DFT results

Q: What does AM05 give for L12 Pt₃Ti [Pm3̄m, cubic] (-2.4% (001) biaxial strain) (remark: doubtful: the differences between the cells may be largely numerical noise or rounding; without LO-TO splitting)?
A: The top zone-centre optical mode is 214 1/cm.

Task: estimate the PW91 result for NaSn3 [Pm-3m] (-1.2% uniaxial strain along [001]).
Answer: density of states within about 0.2 eV of the Fermi energy 0.432 states/eV per atom

Experiment gives SnSe2 (P-3m1) a volume of 25.74 Å³/atom (diffraction).
Q: What does PBEsol give for SnSe2 [P42/mnm]?
A: The average volume per atom is 27 Å^3/atom.

In experiments on GaSe (P63/mmc), the volume is 24.13 Å³/atom (diffraction).
Task: estimate the PBE+D3(BJ) result for β-GaSe.
Answer: average volume per atom 25 Å^3/atom

Q: What does r²SCAN give for monoclinic VTaO₅ [P2₁/m, monoclinic] (under 1.5 GPa)?
A: The hole effective mass (harmonic mean over directions) is 2.439 m₀.

Task: estimate the PBE result for tetragonal CuLaOSe [P4/nmm, tetragonal] (-2% (110) biaxial strain) (remark: doubtful).
Answer: lattice strain Δd/d0 of the (110) planes 1.739 %

Q: What does MACE-MPA-0 (machine-learned potential) give for tetragonal IrLaSi₃ [I4mm, tetragonal] (-2.25% (110) biaxial strain) (remark: without LO-TO splitting)?
A: The top zone-centre optical mode is 385 1/cm.

Task: estimate the r²SCAN+rVV10 result for monoclinic CdPbS₂ [Cm, monoclinic].
Answer: formation energy -0.6 eV per atom

Q: What does r²SCAN give for MoAg [Pm-3m]?
A: The unit-cell parameter a is 3.200 Å, the ρ_calc is 10.33 g/cm^3 and the average distance from each atom to its closest neighbor is 2.771 Å.

Q: What does PBE give for cubic LiCd₂Ge [F4̄3m, cubic]?
A: The formation energy is -0.1 eV per atom.

Q: What does PBE give for CsRbSn2Br6 [P4/mmm] (+1% biaxial strain in the (100) plane)?
A: The avg. in-plane stress (+ = tension) is 0.454 GPa.

Task: estimate the PBE result for Ga5AlN6 [Cm].
Answer: unit-cell parameter a 16.64 Å, cell parameter along the b axis 3.203 Å, lattice parameter c 5.210 Å, ρ_calc 5.497 g/cm^3, average distance from each atom to its closest neighbor 1.945 Å and lattice angle β of the conventional cell 90.03 °

Task: estimate the PBEsol result for cubic TlCsCl₃ [Fm3̄m, cubic].
Answer: hole effective mass (harmonic mean over directions) 0.576 m₀

Q: What does MACE-MPA-0 (machine-learned potential) give for tetragonal Cu₃SbSe₄ [I4̄2m, tetragonal] (shear strain of +1.5% between the [110] and [001] directions)?
A: The strain-induced change in total energy is 0.301 meV atom⁻¹ and the shear stress σs is 0.272 GPa.

Q: What does r²SCAN+D3(BJ)-ATM give for tetragonal Pt₂LaSi₂ [I4/mmm, tetragonal] (remark: doubtful: it includes the strain energy of another functional's geometry)?
A: The formation energy is -1.1 eV per atom.

Experimentally, unstrained SiO2 (amorphous, fused silica) has a band gap of 9.0 eV (298 K).
Q: What does PBEsol give for orthorhombic tridymite (SiO2) [C2221] (+1.5% uniaxial strain along [010])?
A: The calculated bandgap energy is 5.6 eV.